| crystal | symmetry | case | functional | remark | result | observed |
|---|---|---|---|---|---|---|
| (100) ordered Cs0.5Rb0.5O surface | Imm2 | 8.4 Å thin film | HSE06@PBE | - | computed E_g (direct) 2.351 eV | - |
| (110) rutile titania surface | P4_2/mnm | 6.5 Å thin film | LDA | - | ionisation energy 7.8 eV | ionisation energy 8 eV ((110) face) |
| L12 Ni3Fe | Pm-3m | (111) surface, 6.0 Å film | MACE-MPA-0 (machine-learned potential) | - | surface energy per unit area 2.1 J m-2 | - |
| rock-salt vanadium monocarbide | - | - | r2SCAN+rVV10 | doubtful: it includes the strain energy of another functional's geometry | ΔH_f -0.6 eV atom⁻¹ | formation enthalpy -24.1 kcal/mol, or -0.523 eV/atom (cubic face-centered) |
| GaAlCO | P3m1 | - | PBEsol | - | near-Fermi-level density of states (DOS, window half-width ≈ 0.4 eV) 0.069 states/eV per atom | - |
| (110) ordered W0.5Mo0.5Si2 surface | Cmme | 7.8 Å thin film | rSCAN | - | near-Fermi-level density of states (DOS, window half-width ≈ 0.2 eV) 0.397 states/eV per atom | - |
| MnFe2Pt3Ni6 intermetallic | Pmm2 | - | PET-OMat-S (machine-learned potential) | - | ΔH_f -0.2 eV atom⁻¹ | - |
| (110) tetragonal zircon bismuth orthovanadate surface | - | 10.3 Å thin film | HSE06 | - | ionisation energy 8.5 eV | - |
| GeSnSi2O8 | Pmmm | - | SevenNet-0 (machine-learned potential) | - | volume 10 Å³/atom | - |
| Mg4Se3Te | Cm | - | TASK | - | conduction-band effective mass 0.30 m₀ | - |
| InSn intermetallic | I-4m2 | - | PBE | - | volume 28 Å³/atom | - |
| tantalum tungsten nitride TaWN2 | Imm2 | (100) surface plane, 7.2 Å thin film | PBEsol | - | electron work function 4.6 eV | - |
| disodium molybdate (Na2MoO4) | I4_1/amd | Li on the Na site, substituted fraction x = 1/8 | PBEsol | - | computed largest spacing between adjacent energy levels near the Fermi level 4.384 eV; computed gap between the highest occupied and lowest unoccupied levels 4.384 eV | undoped Na2MoO4 (Fd-3m): optical gap 4.57 eV (absorption edge from [F(R)hv]^2 plot, UV-Vis diffuse reflectance) |
| MnCuCdAl intermetallic | P4mm | - | MACE-MPA-0 (machine-learned potential) | - | volume 15 Å³/atom | - |
| cadmium tin oxide CdSn5O6 | Pmm2 | Bi on the Sn site (site 2 of 3), substituted fraction x = 1/10 | PBE+D3 | - | near-Fermi-level density of states (DOS, window half-width ≈ 0.4 eV) 0.134 states/eV per atom | - |
| Nb2CN | Pm | B on the C site (site 1 of 4), dopant: B, 25% | PBEsol | - | near-Fermi-level density of states (DOS, window half-width ≈ 0.4 eV) 0.366 states/eV per atom | - |
| potassium thallium bismuth sulfide KTl2Bi3S6 | C2/m | - | PBEsol | doubtful: it relaxed to a cell whose proportions differ from the given one's by over 8% | ΔH_f -0.6 eV atom⁻¹ | - |
| (11-20) ordered Sc0.5Ga0.5N surface | P3m1 | 5.1 Å thin film | HSE06 | - | computed E_g (direct) 2.597 eV | - |
| ordered Sn0.25Ge0.75O2 | P2 | - | PBEsol | - | ΔH_f -1.7 eV atom⁻¹ | - |
| LiInTe2 | P3m1 | (11-20) surface, 11.3 Å film | r2SCAN | - | conduction band minimum below the vacuum level 4.3 eV | - |
| In3GaP3As | Cm | - | HSE06+D3(BJ) | - | computed electronic band gap 0.9 eV | - |
| CaMg intermetallic | Cmmm | - | PBE | - | near-Fermi-level density of states (DOS, window half-width ≈ 0.2 eV) 0.749 states/eV per atom | - |
| barium cobalt iron arsenide BaCoFeAs2 | I-4m2 | (100) surface plane, 5.8 Å thin film | BLYP | doubtful: it includes the strain energy of another functional's geometry | surface energy per unit area 1.0 J m-2 | - |
| tetragonal lead monoxide | - | 2D slab, 1-layer slab | revPBE | - | ionisation energy 4.5 eV | - |